| Formula | Symmetry | System | Method | Remark | Result | experiment |
|---|---|---|---|---|---|---|
| monoclinic ZrTiWSi₆ | P2, No. 3 | - | DFT-r2SCAN | - | density of electronic states g(E) within roughly 0.2 eV on either side of the Fermi level 0.237 states/eV per atom | - |
| In6PAs5 | Cm | -1.5% biaxial strain in the (100) plane | DFT-PBEsol | - | energy relative to the unstrained structure 2.971 meV/atom; average in-plane normal stress (+ tensile, − compressive) -1.179 GPa | - |
| HfZr3Cu2 | P2/m | - | PET-OMat-S (machine-learned potential) | - | lowest optical-branch frequency at the BZ center (negative for an imaginary mode) 63.47 cm^-1 | - |
| monoclinic CuCr₂S₂Te₂ | Cm, No. 8 | under biaxial strain of -2.25% in the (100) plane | DFT-HSE06 | - | theoretical VBM–CBM gap 0.00 eV | - |
| rock salt gallium arsenide | Fm-3m, No. 225 | - | GFN1-xTB (tight binding) | - | Debye temperature (elastic) 232.9 K | GaAs (zincblende, F-43m): Debye temperature 344 K (300 K) |
| trigonal NbSeTe | P-3m1, No. 164 | - | PBE+D3(BJ) | - | formation energy -0.63 eV atom⁻¹ | - |
| Y2MnFeO6 | P-6m2 | - | DFT-PBE | not the ground state | magnetic moment per atom 0.82 Bohr magnetons per atom | - |
| delafossite AgInO2 | R-3m | -1% biaxial strain in the (0001) plane | LAK | - | theoretical minimum direct band gap 1.845 eV | unstrained AgInO2 (3-layer polytype, R-3m): smallest direct gap 3.0 eV (powder, diffuse reflectance) |
| orthorhombic Sr₃ZrHfTiO₉ | Amm2, No. 38 | at a pressure of 20 GPa | PET-OMAD-S (machine-learned potential) | - | cell volume per atom 12.0 A^3/atom | - |
| TiV2NbO8 | Cmm2 | - | DFT-PBEsol | - | density of electronic states g(E) within roughly 0.4 eV on either side of the Fermi level 0.387 states/eV per atom; spin polarization ratio near the Fermi energy 88.54 %; maximum site-projected spin moment 1.413 μ_B | - |
| Ag5In3Sb4 | Pmm2 | -1.6% biaxial strain in the (001) plane | DFT-PBEsol | - | distance from Ag to its farthest first-shell neighbor 3.397 angstrom; relative change in the (001) interplanar spacing 2.340 % | - |
| K3TaNb2O9 | Amm2 | +1.5% biaxial strain in the (100) plane | DFT-PBEsol | doubtful | orientationally averaged effective hole mass (harmonic average) 1.626 m₀ | - |
| orthorhombic HfVMn | Imma, No. 74 | +1% [001] uniaxial strain | PET-OMat-S (machine-learned potential) | - | cell volume per atom 15.2 A^3/atom | - |
| monoclinic ordered Hf₀.₆Zr₀.₄N | C2/m, No. 12 | -3% [100] uniaxial strain | DFT-r2SCAN | - | distance from N to its farthest first-shell neighbor 2.349 angstrom; ⟨ε⊥⟩ 0.895 % | - |
| monoclinic WMoGe₂Si₂ | Cm, No. 8 | under biaxial strain of +2% in the (001) plane | AM05 | - | density of electronic states g(E) within roughly 0.4 eV on either side of the Fermi level 0.204 states/eV per atom; energy relative to the unstrained structure 17.44 meV/atom; average in-plane normal stress (+ tensile, − compressive) 9.528 GPa | - |
| IrRhPt6 | P-6m2 | -1.2% biaxial strain in the (0001) plane | r2SCAN+D3(BJ)+SOC | - | theoretical VBM–CBM gap 0.00 eV | - |
| θ-TaN | P-6m2 | -2.4% biaxial strain in the (0001) plane | MACE-MPA-0 (machine-learned potential) | - | energy relative to the unstrained structure 32.12 meV/atom; average in-plane normal stress (+ tensile, − compressive) -20.19 GPa | - |
| cubic lanthanum dialuminide | Fd-3m, No. 227 | in the CaAl₂ lattice | rSCAN | - | density of electronic states g(E) within roughly 0.2 eV on either side of the Fermi level 0.552 states/eV per atom | - |
| platinum ditelluride | - | free-standing 2D crystal | DFT-r2SCAN | - | E_vac − E_VBM 4.92 eV | - |
| orthorhombic Cd₃SeTe₂ | Imm2, No. 44 | at a pressure of 2 GPa | PET-MAD-S 1.6 (machine-learned potential) | - | cell volume per atom 31.6 A^3/atom | - |
| rhombohedral InCrO₃ | R3c, No. 161 | - | DFT-PBE | - | cell volume per atom 11.3 A^3/atom | - |
| trigonal CoRhNiAl₃ | P3m1, No. 156 | in the IrRhNiAl₃ lattice | DFT-PBEsol | - | density of electronic states g(E) within roughly 0.2 eV on either side of the Fermi level 0.605 states/eV per atom; spin polarization ratio near the Fermi energy -3.15 %; maximum site-projected spin moment 0.497 μ_B; direction-averaged Drude plasma frequency 5.106 eV; ωp (basal plane) 5.104 eV; c-axis unscreened plasma energy 5.108 eV | - |
| cubic perovskite cesium lead triiodide | - | - | DFT-PBEsol | - | theoretical minimum direct band gap 1.212 eV | - |
| tetragonal MgAlCH | P4/mmm, No. 123 | - | RPBE | without LO-TO splitting | highest-frequency Γ mode without LO–TO splitting 880 cm^-1 | - |